{"formula": "wurtzite zinc sulphide", "xc": "revPBE+D3(BJ)", "V/N [Å³ per atom]": 19, "experiment": "volume 19.81 Å³/atom (diffraction)"}
{"formula": "LaYSc2O6", "sg": "R32", "case": "at 4 GPa", "xc": "SevenNet-0 (machine-learned potential)", "V/N [Å³ per atom]": 13}
{"formula": "trigonal HfMoN2", "sg": "P-3m1, trigonal", "xc": "DFT-PBEsol", "V/N [Å³ per atom]": 11}
{"formula": "InGaAsSb", "sg": "Pmm2", "xc": "DFT-PBE", "V/N [Å³ per atom]": 30}
{"formula": "3R-indium monoselenide", "case": "under uniaxial strain of +2.25% in the [11-20] direction", "xc": "PBE+D3(BJ)", "V/N [Å³ per atom]": 30}
{"formula": "orthorhombic Cd2HgS2Se", "sg": "Imm2, orthorhombic", "xc": "PW91", "V/N [Å³ per atom]": 28}
{"formula": "CuPt-ordered InAs0.5Sb0.5", "sg": "R3m, rhombohedral", "xc": "DFT (LDA)", "V/N [Å³ per atom]": 31}
{"formula": "trigonal CdO3Zn2", "sg": "P3m1, trigonal", "xc": "MACE-MPA-0 (machine-learned potential)", "V/N [Å³ per atom]": 14}
{"formula": "rhombohedral ordered Si0.5Ge0.5", "sg": "R-3m, rhombohedral", "case": "under uniaxial strain of +1.5% in the [0001] direction", "xc": "Tersoff (force field)", "V/N [Å³ per atom]": 21}
{"formula": "KNi2Se2", "sg": "I4/mmm", "case": "+2% biaxial strain in the (001) plane", "xc": "AM05", "V/N [Å³ per atom]": 20, "experiment": "unstrained KNi2Se2 (I4/mmm): volume 20.49 Å³/atom (diffraction)"}
{"formula": "Co2Cu", "sg": "P-3m1", "xc": "DFT-PBEsol", "V/N [Å³ per atom]": 11}
{"formula": "trigonal CoNi2Si6", "sg": "P-3m1, trigonal", "xc": "DFT-PBEsol", "V/N [Å³ per atom]": 13}
{"formula": "rhombohedral PbS2Zn", "sg": "R3m, rhombohedral", "xc": "DFT-PBE", "V/N [Å³ per atom]": 27}
{"formula": "FeCoB2", "sg": "P21/m", "case": "+1.5% uniaxial strain along [010]", "xc": "DFT-PBE", "V/N [Å³ per atom]": 8}
{"formula": "hexagonal O18SrW6", "sg": "P6/mmm, hexagonal", "xc": "DFT-PBEsol", "V/N [Å³ per atom]": 14}
{"formula": "awaruite (FeNi3)", "xc": "revTPSS", "V/N [Å³ per atom]": 11, "experiment": "volume 11.14 Å³/atom (diffraction)"}
{"formula": "tetragonal ordered Sr0.5Ca0.5HfO3", "sg": "P4/mmm, tetragonal", "case": "under an applied pressure of 6 GPa", "xc": "PET-MAD-S 1.6 (machine-learned potential)", "V/N [Å³ per atom]": 13}
{"formula": "rhombohedral CoOPdS", "sg": "R3m, rhombohedral", "case": "biaxially strained by +1% in the (11-20) plane", "xc": "PET-MAD-S 1.6 (machine-learned potential)", "V/N [Å³ per atom]": 13}
{"formula": "MgGeN2", "sg": "P3m1", "xc": "revPBE", "V/N [Å³ per atom]": 13}
{"formula": "orthorhombic Al2CaIn2", "sg": "Imm2, orthorhombic", "xc": "DFT (LDA)", "V/N [Å³ per atom]": 23}
{"formula": "willemite-II silicon nitride", "xc": "DFT-PBEsol", "V/N [Å³ per atom]": 10, "experiment": "Si3N4 (P63/m): volume 10.39 Å³/atom (150 K, diffraction)"}
{"formula": "BiSb3SeTe5", "sg": "Cm", "case": "+2.4% biaxial strain in the (100) plane", "xc": "PBE+D3(BJ)", "V/N [Å³ per atom]": 32}
{"formula": "HfTi3AlN3", "sg": "P-6m2", "case": "-1% uniaxial strain along [11-20]", "xc": "DFT-PBEsol", "V/N [Å³ per atom]": 12}
{"formula": "half-Heusler VNiAs", "sg": "F-43m", "xc": "SevenNet-l3i5 (machine-learned potential)", "V/N [Å³ per atom]": 15}